Formula, Symmetry, System, Theory, Result, measured
Ba1 Ca2 Mg1 O8 Si2, "P-3, No. 147", -, r2SCAN, magnetic moment 0.0 μB/atom, -
P1 Rh1 S1, "P213, No. 198", -, HSE06, theoretical E_gap 2.2 eV, -
Mg4HgS5, Cmc21, (100) surface, r2SCAN, ionisation energy I at the semilocal level 6.58 eV; semilocal electron affinity χ = E_vac − EC 3.80 eV, -
Ca4 N4 Ru1, "P-1, No. 2", -, r2SCAN, atomic volume 15 A^3/atom, -
(110) α-Li2O surface, -, -, band alignment in G0W0 (on r2SCAN's bands), ionization energy (G0W0) 6.93 eV; EA (G0W0) -1.27 eV, -
(0001) Li4 Se8 Sn3 surface, "R-3m, No. 166", -, r2SCAN, surface energy σ 0.2 J/m2, -
g-C3N4, "P-6m2, No. 187", spin polarisation off, r2SCAN, atomic volume 9 A^3/atom, -
Mn4Ta2O9, P-3c1, -, r2SCAN+U, atomic volume 12 A^3/atom, -
Mn1 Pt3, "I4/mmm, No. 139", -, r2SCAN, atomic volume 15 A^3/atom, Mn1 Pt3 (Pm-3m): volume 14.83 Å³/atom (diffraction)
Ge2 Ta1, "Pnma, No. 62", -, r2SCAN, atomic volume 17 A^3/atom, Ge2 Ta1 (P6222): volume 15.79 Å³/atom (diffraction)
Fe1 Ge16 O56 Y15, "Cm, No. 8", -, r2SCAN, theoretical density 5.91 g/cm³; signed distance to the hull of all other phases (positive above) 4 meV/atom; E_coh per atom 6.05 eV/atom, -
Bi1 Sc2 Se1, "P63/mmc, No. 194", -, r2SCAN+rVV10, magnetic moment 0.0 μB/atom, -
MgPdIn4, I4/mcm, "neutral In vacancy, In-rich", r2SCAN, E_f 0.8 eV, -
K1 Te8 Zr4, "R-3m, No. 166", -, r2SCAN+rVV10, K0 18 GPa, -
Ca2 O3 Pd1, "Immm, No. 71", -, r2SCAN, theoretical density 4.95 g/cm³; signed distance to the hull of all other phases (positive above) 60 meV/atom; E_coh per atom 5.12 eV/atom, -
ordered In0.875Al0.125Bi, "F-43m, No. 216", -, r2SCAN+rVV10, theoretical E_gap 0.0 eV, -
Ho3GaTe2, Immm, -, r2SCAN+rVV10, atomic volume 27 A^3/atom, -
Au1 Cu3 Ga4 Te8, "P1, No. 1", -, r2SCAN+rVV10, theoretical E_gap 0.6 eV, -
MgIrO4, P2/c, -, r2SCAN, ΔHf -1.5 eV/atom, -
coloradoite (HgTe), -, -, the RPA on formation and cohesion (on r2SCAN's orbitals), formation energy from exact exchange plus RPA correlation (EXX+RPA) -0.17 eV/atom; RPA atomization energy per atom 1.47 eV/atom, "formation enthalpy -33.89 kJ/mol, cohesive energy 1.65 eV per atom"
Ca7Sn4VSe16, C2/m, -, HSEsol, theoretical density 4.54 g/cm³; signed distance to the hull of all other phases (positive above) 46 meV/atom, -
Ba5 Co5 O14, "P-3m1, No. 164", -, r2SCAN, ΔHf -2.1 eV/atom, -
(10-11) Ba3 Co1 N3 surface, "P63/m, No. 176", -, r2SCAN, vacuum work function 2.0 eV, -
B4 Ca1 Pt6, "P-3m1, No. 164", -, r2SCAN, atomic volume 15 A^3/atom, -